Computed values

We ran LDA on the ordered Sc<sub>0.5</sub>Al<sub>0.5</sub>N (11-20) surface (P3m1) (8.3 Å thick film) and found that its electron affinity is 2.4 eV. When the Ta<sub>2</sub>O<sub>5</sub> (0 1 0) surface (Pmmn) (13.1 Å thick film) is calculated with PET-MAD-S 1.6 (machine-learned potential), the surface energy is 0.8 J/m². We ran LDA on Ca<sub>2</sub>Mg<sub>2</sub>OF<sub>6</sub> (Pmmn) (remark: doubtful) and found that its hole mass (harmonic mean over directions) is 8.061 m_e. When Zr<sub>2</sub>NbSiN<sub>2</sub> (Cm) is calculated with r2SCAN (remark: doubtful: it includes the strain energy of another functional's geometry), the formation energy is -0.9 eV per atom. When the (10-10) surface of ZrN (P63/mmc) (5.5 Å film) is calculated with PBEsol, the mean distance to the nearest neighbour is 2.185 Å, the distance between the film's outermost nuclei is 4.043 Å and the shortest distance between two atoms is 2.165 Å. We ran PBE on the (111) surface of Ta (Im-3m) (22.0 Å film) and found that its density of states within about 0.2 eV of the Fermi level is 1.305 states/eV per atom. When the CuCrS<sub>2</sub> (11-20) surface (R3m) (6.9 Å thick film) is calculated with PBEsol, the work function is 4.8 eV. When a sheet of MoS2 is calculated with HSE06@PBE, the theoretical widest gap near the Fermi level is 2.256 eV and the theoretical gap between filled and empty levels is 2.256 eV. When the FeB-type HfSi (1 0 0) surface (Pnma) (10.3 Å thick film) is calculated with PBEsol, the theoretical band gap is 0.0 eV. When a two-dimensional structure of SrBiS<sub>2</sub>F (P4/nmm) (1-layer slab) is calculated with HSE06@PBE, the theoretical band gap is 1.2 eV. In the lab, SrBiS2F (P4/nmm) shows an optical gap of 1.07 eV (at an unstated temperature, by optical absorption, on a powder). When the rhombohedral perovskite LaAlO<sub>3</sub> (11-20) surface (5.4 Å thick film) is calculated with PBE+D3, the ionization energy is 5.8 eV. When the (100) surface of PaSb2 (P4/nmm) (4.3 Å film) is calculated with PBEsol, the work function is 4.7 eV.